When an isolated sheet of SnCaO2 is calculated with DFT (PBEsol), the ionization potential (IP) is 3.73 eV.
When zirconium(IV) oxide [P42/nmc] (biaxially strained by -2.4% in the (110) plane) is calculated with BLYP (remark: doubtful), the hole conductivity effective mass (directional harmonic mean) is 1.466 m_e.
When NiFe2 [Fm-3m] is calculated with RPBE, the net magnetization is 2.20 Bohr magnetons per atom.
We ran DFT (r2SCAN) on HfP2S6 [Fdd2] (biaxially strained by +0.5% in the (001) plane) and found that its cell volume per atom is 27.6 Å³/atom.
We ran DFT (PBE) on cubic antiperovskite Ca3NBi (remark: without LO-TO splitting) and found that its top zone-centre optical mode is 286 cm^-1.
We ran PBE0 on ordered W0.5Mo0.5Se1.5Te0.5 [P3m1] (uniaxial strain ε = -0.75% along [11-20]) and found that its calculated bandgap is 1.81 eV.
We ran DFT-LDA on RuZrSr2O6 [I4/m] (uniaxial strain ε = +0.5% along [100]) and found that its density of states N(E) averaged over approximately E_F ± 0.2 eV is 0.302 states/eV per atom, its electron spin polarization in an energy window around E_F is -75.91 % and its maximum local spin moment is 1.312 Bohr magnetons.
We ran DFT (PBE) on wurtzite aluminium antimonide (biaxially strained by +2.4% in the (11-20) plane) (remark: without LO-TO splitting) and found that its top zone-centre optical mode is 297 cm^-1. When unstrained AlSb (F-43m) is measured, the highest zone-centre phonon is 319 cm⁻¹ (infrared reststrahlen reflectivity).
When ordered Cd0.5Zn0.5S [P3m1] is calculated with PET-MAD-S 1.6 (machine-learned potential), the cell volume per atom is 22.4 Å³/atom.
We ran DFT (PBE) on strontium titanium trioxide [I4/mcm] (in the SrZrO3 lattice) (remark: doubtful) and found that its conduction-band effective mass is 0.67 m_e. In the lab, unstrained SrTiO3 (I4/mcm) shows an electron mass of 1.5 m_e (single crystal, quantum oscillations).
When Al5GaSb6 [Pmm2] is calculated with DFT (PBEsol) (remark: doubtful), the low-frequency dielectric constant is 14.3.
We ran DFT (PBEsol) on MgSiO3 [Cm] (+1.5% biaxial strain in the (100) plane, other dimensions held) and found that its calculated direct gap E_g,dir is 1.532 eV. When unstrained MgSiO3 (enstatite, Pbca) is measured, the band gap is 8.8 eV (300 K, normal-incidence specular reflectance).
We ran PET-OMat-S (machine-learned potential) on Al2WTi [I4/mmm] and found that its heat of formation is -0.22 eV/atom.
When Mn2LaKO6 [P4/mmm] (opposite spins on successive (001) layers) is calculated with DFT (PBEsol), the a-axis lattice constant is 3.789 Å, the unit cell dimension c is 7.546 Å, the calculated density is 5.883 g/cm^3 and the nearest-neighbor distance averaged over all atoms is 2.026 Å.
When Hf3Si3N8 [R3] is calculated with PET-OMat-S (machine-learned potential), the cell volume per atom is 11.9 Å³/atom.
We ran DFT-LDA on Cs2BrI [P4/mmm] (-1.5% biaxial strain in the (001) plane, other dimensions held) and found that its calculated direct gap E_g,dir is 3.439 eV.